First-principles data

Crystal	Symmetry	System	Method	Remark	Result	experiment
chalcopyrite zinc tin antimonide	-	-	DFT (PBEsol)	-	lowest zone-center optical phonon frequency (negative if imaginary) 43.25 cm⁻¹; mean κ_lat (T = 300 K) 10.30 W/mK; 300 K lattice thermal conductivity (LTC) transverse to the c axis 10.32 W/mK; κ_ph ∥ c at 300 K 10.25 W/mK; average lattice thermal conductivity of the isotopically pure crystal at 300 K 10.49 W/mK	thermal conductivity = 4.1 W/(m K) (polycrystal, 85% dense, 295 K, less the electrons' part, laser flash)
ordered In₀.₅Al₀.₅Sb₀.₂₅As₀.₇₅	P4̄m2	-	BEEF-vdW	-	lowest zone-center optical phonon frequency (negative if imaginary) 34.00 cm⁻¹	-
BaMgAg	P4/nmm	-	DFT (PBEsol)	-	lowest zone-center optical phonon frequency (negative if imaginary) 53.36 cm⁻¹	-
ottemannite (Sn2S3)	Pnma	+1.5% uniaxial strain along [010], other dimensions held	hybrid DFT (HSE06)	-	lowest zone-center optical phonon frequency (negative if imaginary) 21.57 cm⁻¹	-
ZrIrCoAl	F4̄3m	-	HISS	-	lowest zone-center optical phonon frequency (negative if imaginary) 169.5 cm⁻¹	-
IrPt₂Zn	P4/mmm	-	optB88-vdW	-	lowest zone-center optical phonon frequency (negative if imaginary) 96.91 cm⁻¹	-
CrRh₂	Immm	-	DFT (r2SCAN)	not the ground state; doubtful: a missing or small moment may come from starting with too little spin, or none	lowest zone-center optical phonon frequency (negative if imaginary) 141.0 cm⁻¹	-
NaTlO	R3̄m	-	rev-vdW-DF2	-	lowest zone-center optical phonon frequency (negative if imaginary) 33.26 cm⁻¹	-
Zr2TaNbO8F2	P2	+1.5% biaxial strain in the (001) plane	DFT (r2SCAN)	-	lowest zone-center optical phonon frequency (negative if imaginary) 100.6 cm⁻¹	-
ordered Ba₀.₂₅Ca₀.₇₅Pb₂	R32	-	DFT (r2SCAN)	-	lowest zone-center optical phonon frequency (negative if imaginary) -62.48 cm⁻¹	-
cubic K₂LiAlH₆	-	(001) biaxial strain, ε = -0.8%	DFT (PBEsol)	-	lowest zone-center optical phonon frequency (negative if imaginary) 152.9 cm⁻¹; average high-frequency dielectric constant 3.684; zero-frequency electronic refractive index (directional average) 1.919; optical birefringence (extraordinary minus ordinary) 0.009	-
Zr₂As	I4/mmm	-	PET-OMAD-S (machine-learned potential)	-	lowest zone-center optical phonon frequency (negative if imaginary) 91.51 cm⁻¹	-